Calculated properties

orthorhombic GaSCl (space group Pmn2₁) by r²SCAN+rVV10 → average volume per atom 23.7 Å^3/atom
orthorhombic FeAs₂P₂ (space group C222₁) by HSE → computed minimum direct band gap 1.71 eV
trigonal NaCeNi₂P₂ (sodium cerium nickel phosphide) (space group P3̄m1) by r²SCAN → average volume per atom 17.6 Å^3/atom
tetragonal ThAu₂Ga₂ intermetallic (space group I4/mmm), element: Au by PBEsol, harmonic → minimum PBEsol ω_opt at Γ (< 0 if imaginary) 36 cm⁻¹, highest zone-centre vibrational frequency in PBEsol neglecting LO–TO splitting 191 cm⁻¹, lowest phonon frequency at cell-doubling q-points (PBEsol, negative if imaginary) 27 cm⁻¹, PBEsol minimum phonon frequency ω_min (negative if imaginary, otherwise set to 0) 0 cm⁻¹, maximum phonon frequency (PBEsol) 212 cm⁻¹, ⟨ωph⟩ from PBEsol 111 cm⁻¹
YInTe2 (space group R-3m) by rev-vdW-DF2 → average volume per atom 33.4 Å^3/atom
Mg4Nb2O9 (space group P-3c1) by HSE → computed minimum direct band gap 5.27 eV
orthorhombic V₂O₅ (vanadium oxide) (space group Pbcm) by r²SCAN+rVV10 → formation energy per atom -2.48 eV per atom; vs lab value: V2O5 (Pmmn): formation enthalpy -1551 kJ/mol (powder, 298 K, standard enthalpy quoted from the CRC Handbook)
orthorhombic KTi₃NbO₉ (potassium titanium niobium oxide) (space group Pmn2₁) by r²SCAN → magnetization M 0.00 μ_B/atom
Bi2GeTe4 (space group R3m) by r²SCAN+rVV10 → formation energy per atom -0.18 eV per atom; vs lab value: Bi2GeTe4 (R-3m): formation enthalpy -149.8 kJ/mol (powder, 298 K, EMF of concentration cells)
cubic SrSb₃ (strontium antimonide) (space group Pm3̄m), wavelength: 532, thickness: 10 by GGA-PBEsol → CIELAB chroma 5, fraction of incident solar radiation absorbed by a flat surface 20 %, daylight transmittance at a film thickness of 10 nm 25 %, width of the photon-energy interval showing hyperbolic behaviour 0.00 eV, difference in reflectivity between polarization directions at a wavelength of 532 nm 0 points
orthorhombic ZnGeAsP (space group Pmc2₁) by HSE → average volume per atom 21.4 Å^3/atom
thortveitite-type In2Ge2O7 (space group C2/m) by HSE → formation energy per atom -1.69 eV per atom
MnOsAs (space group P-62m) by r²SCAN → average volume per atom 15.0 Å^3/atom
rhombohedral NaLuTi₂O₆ (sodium lutetium titanium oxide) (space group R3) by HSE (remark: without LO-TO splitting) → highest optical phonon frequency at Γ 764 cm⁻¹
rhombohedral Sr₂CuSbI₂ (space group R3m) by r²SCAN+rVV10 → computed Kane energy parameter of the lowest vertical band-to-band transition 8.37 eV
orthorhombic HfBeB (hafnium beryllium boride) (space group Pmmm) by anisotropic Eliashberg theory in PBEsol → anisotropic Eliashberg Tc 1.4 K
scheelite-type BaMoO₄ (space group I4₁/a) by r²SCAN → average volume per atom 16.8 Å^3/atom; vs lab value: volume 16.67 Å³/atom (298 K, diffraction)
BaLu2S4 (space group P2/m) by HSE → computed energy gap 2.33 eV
Ruddlesden-Popper Ca₄Mn₃O₁₀ by r²SCAN+U → r2SCAN+U lattice heat capacity per unit volume at 298 K in the harmonic approximation 2.93 MJ/(m³·K)
trigonal CuHg₂SbF₆ (space group P3̄1m) by r²SCAN+rVV10, from the optical spectrum → free-carrier plasma energy 4.64 eV
cubic CaZrH₆ (calcium zirconium hydride) (space group Pm3̄) by r²SCAN → average volume per atom 7.8 Å^3/atom
hexagonal Ba₃ReN₃ (barium rhenium nitride) (space group P6₃/m) by r²SCAN+rVV10, from the Fermi surface → directionally averaged Drude plasma energy 1.38 eV
Heusler Co₂FeIn by r²SCAN → volumetric mass density 9.14 g/cm³, formation energy with respect to competing phases 150 meV/atom, energy of cohesion 4.09 eV per atom, total DOS at the Fermi energy 0.60 per eV per atom
tetragonal CaMg₂Cu₂ intermetallic (space group I4/mmm) by BEEF-vdW → formation energy per atom -0.13 eV per atom